DFT results

Within PBEsol, ScFeSiSe in C2/m (2 + 2 superlattice) is found to have a density of states within about 0.4 eV of the Fermi energy of 0.584 states/eV per atom, a spin polarisation near the Fermi level of -28.31 % and a largest local spin magnetic moment μ_spin of 2.478 Bohr magnetons.
Al₂Ni₂Pd₂TiHf in P-4m2 (superlattice period 1 + 1) was studied in LDA, where its density of states within about 0.4 eV of the Fermi energy equals 0.651 states/eV per atom.
Within LDA, Zn₄CuBa₂Ge₃ in P-4m2 is found to have a density of states within about 0.4 eV of the Fermi energy of 0.347 states/eV per atom.
Within PBEsol+D3, Au2Zn3Cu3 in Pmmn (2 + 2 superlattice) is found to have a density of states within about 0.4 eV of the Fermi energy of 0.281 states/eV per atom.
BiSnIn₄Au₄ in P3m1 (superlattice period 2 + 2) was studied in r²SCAN (remark: doubtful: differences from other cells or methods may come from unequal k-meshes, smearings or other settings), where its density of states within about 0.4 eV of the Fermi energy equals 0.416 states/eV per atom.
La2MgPb in Fm-3m was studied in r²SCAN (remark: doubtful: the average over energy may be far from the value at the Fermi level itself, and can even change the other way), where its density of states within about 0.4 eV of the Fermi energy equals 0.806 states/eV per atom.
fluorite-type copper dialuminide was studied in HSE06, where its density of states within about 0.4 eV of the Fermi energy equals 0.238 states/eV per atom.
Within r2SCAN+D3(BJ), VZrTe₄ in P-3m1 (superlattice period 1 + 1) is found to have a density of states within about 0.4 eV of the Fermi energy of 0.566 states/eV per atom, a spin polarisation near the Fermi level of 54.44 % and a largest local spin magnetic moment μ_spin of 1.727 Bohr magnetons.
Within r²SCAN, Co₃Ir₂ in I4/mmm is found to have a density of states within about 0.4 eV of the Fermi energy of 1.167 states/eV per atom, a spin polarisation near the Fermi level of -23.35 % and a largest local spin magnetic moment μ_spin of 1.926 Bohr magnetons.
Within WC, SnInAu₂Ag₄ in P3m1 (superlattice period 1 + 1) is found to have a density of states within about 0.4 eV of the Fermi energy of 0.297 states/eV per atom.
Ir₅Ti in Cmmm was studied in r2SCAN-L, where its density of states within about 0.4 eV of the Fermi energy equals 0.824 states/eV per atom.
Within M11-L, RhTa in P4/mmm is found to have a density of states within about 0.4 eV of the Fermi energy of 0.815 states/eV per atom.
NiMoAs2 in P63/mmc was studied in LDA, where its density of states within about 0.4 eV of the Fermi energy equals 0.441 states/eV per atom.
Co₂MnGe in Fm-3m was studied in WC, where its density of states within about 0.4 eV of the Fermi energy equals 0.400 states/eV per atom, its spin polarisation near the Fermi level equals 65.25 %, its largest local spin magnetic moment μ_spin equals 2.913 Bohr magnetons, its spin-orbit-induced magnetic anisotropy energy (positive for an easy axis) equals 0.000 meV per atom, its volumetric magnetocrystalline anisotropy K_mc (positive for easy axis, negative for easy plane) equals 0.000 MJ/m³ and its orbital magnetic moment of the most magnetic element equals 0.028 Bohr magnetons. Experiment gives Co2MnGe (Fm-3m) an ordered moment of 3.25 μB (for Mn, XMCD).
Within LDA, Al₂Ti₂N in R-3m is found to have a density of states within about 0.4 eV of the Fermi energy of 0.552 states/eV per atom.
C49 zirconium disilicide was studied in PBEsol, where its density of states within about 0.4 eV of the Fermi energy equals 0.267 states/eV per atom.